First-principles data

Formula	Symmetry	Case	Functional	Remark	Result	experiment
monoclinic Al3BN2P2	Cm, monoclinic	-	optB88-vdW	doubtful: it includes the strain energy of another functional's geometry	formation energy -0.85 eV per atom	-
orthorhombic NbVN2	Imm2, orthorhombic	+2.4% uniaxial deformation along [001]	HSE12s	-	electronic DOS in a window of about ±0.2 eV centered on the Fermi energy 0.040 states/eV per atom	-
SnSi3C6	Cm	at 10 GPa	r²SCAN	-	lowest zone-centre optic mode frequency (negative when imaginary) 134.0 cm-1	-
orthorhombic Sc3Sb2S	Immm, orthorhombic	-	GGA-PBEsol	-	bulk elastic modulus 80 GPa	-
triclinic SbBr3 (antimony tribromide)	P-1, triclinic	-	rVV10	-	lowest zone-centre optic mode frequency (negative when imaginary) 22.64 cm-1	-
TiCu2Al	Fm-3m	+1.6% biaxial strain in the (001) plane, other dimensions held	HISS	-	calculated VBM–CBM gap 0.00 eV	-
trigonal SrAlSnH	P3m1, trigonal	-	LDA	without LO-TO splitting	highest optical phonon frequency at Γ 1280 cm-1	-
cubic BaSi2 (barium disilicide)	P4332, cubic	+0.5% uniaxial deformation along [001]	TASK	-	calculated VBM–CBM gap 0.44 eV	unstrained BaSi2 (phase not stated): band gap = 1.3 eV (approximate value)
tetragonal Au6Pd	P4/mmm, tetragonal	-	EAM (force field)	-	mean atomic volume 17.9 Å^3/atom	-
rhombohedral Cd3Hg2Se2Te3	R3m, rhombohedral	-	r²SCAN	-	mean atomic volume 32.7 Å^3/atom	-
CuHg2GaSe4	I-42m	-	MVS	-	hole effective mass (harmonic mean over directions) 0.267 m_0	-
trigonal WPtS3Te	P3m1, trigonal	with the lattice vectors of VPtS3Te	rVV10	without LO-TO splitting	highest optical phonon frequency at Γ 321 cm-1	-
triclinic K3ZnF6	P-1, triclinic	under biaxial strain of +3% in the (001) plane, other dimensions fixed	PET-MAD-S 1.6 (machine-learned potential)	-	lowest zone-centre optic mode frequency (negative when imaginary) 25.44 cm-1	-
HgHfPd	P4/nmm	-	LDA	-	electronic DOS in a window of about ±0.2 eV centered on the Fermi energy 0.510 states/eV per atom	-
monoclinic Sn2HfTe6	C2/m, monoclinic	-	HSE03+SOC	-	calculated VBM–CBM gap 0.00 eV	-
tetragonal HfTiAuCu	P4mm, tetragonal	-	GGA-PBEsol	-	electron-phonon resistivity at 300 K 17.1 μΩ·cm	-
trigonal Mg2Hg2Se3Te	P3m1, trigonal	under biaxial strain of +2% in the (0001) plane, other dimensions fixed	r²SCAN	-	lowest zone-centre optic mode frequency (negative when imaginary) 19.94 cm-1	-
tetragonal VPt	P4/mmm, tetragonal	under biaxial strain of +2% in the (001) plane, other dimensions fixed	HSE	-	lowest zone-centre optic mode frequency (negative when imaginary) 162.7 cm-1	-
rutile vanadium dioxide	-	with the lattice vectors of CrO2	GGA-PBEsol	-	electronic DOS in a window of about ±0.2 eV centered on the Fermi energy 0.516 states/eV per atom; spin polarization near EF 93.37 %; max. atomic spin moment ms 0.796 μB	-
LuScNb2O8	Cm	-	GGA-PBEsol	-	mean atomic volume 14.1 Å^3/atom	-
antiperovskite Ba3SnO	-	-	MS0	-	mean atomic volume 32.7 Å^3/atom	volume = 32.34 Å³/atom (diffraction)
tetragonal MgAlGaSnAs4	I-4, tetragonal	external pressure of 4 GPa	HSE	-	mean atomic volume 23.8 Å^3/atom	-
B3 aluminum phosphide	-	[111] axis strained by +3.6%, remaining dimensions unchanged	LC-ωPBE	-	calculated VBM–CBM gap 6.68 eV	unstrained AlP (zincblende, F-43m): band gap = 2.45 eV (298 K, indirect)
orthorhombic ordered GaP0.75As0.25	Amm2, orthorhombic	-	optPBE-vdW	-	mean atomic volume 21.8 Å^3/atom	-
monoclinic K2TiF4Cl2	C2/m, monoclinic	-	LDA	doubtful	hole effective mass (harmonic mean over directions) 3.471 m_0	-
orthorhombic Nb2Pd	Fmmm, orthorhombic	under biaxial strain of +1% in the (100) plane	GGA-PBEsol	without LO-TO splitting	highest optical phonon frequency at Γ 224 cm-1	-
orthorhombic InGaTe3	Cmc21, orthorhombic	-	HSE06+D3(BJ)	-	calculated minimum direct energy gap 1.098 eV	-
rock-salt tin selenide	Fm-3m, cubic	-	PET-OMAD-S (machine-learned potential)	-	mean atomic volume 26.3 Å^3/atom	volume = 27.27 Å³/atom (diffraction)
orthorhombic CaPtGe	Imm2, orthorhombic	external pressure of 4.5 GPa	GGA-PBEsol	without LO-TO splitting	highest optical phonon frequency at Γ 251 cm-1	-
orthorhombic AgCrO2 (silver chromite)	Cmcm, orthorhombic	-	GGA-PBEsol	-	mean atomic volume 11.5 Å^3/atom	AgCrO2 (R-3m): volume = 11.90 Å³/atom (diffraction)
orthorhombic PbZnS2	Pmn21, orthorhombic	-	r²SCAN	-	formation energy -0.77 eV per atom	-
TiCrC	P4/nmm	-	MACE-MPA-0 (machine-learned potential)	-	mean atomic volume 10.9 Å^3/atom	-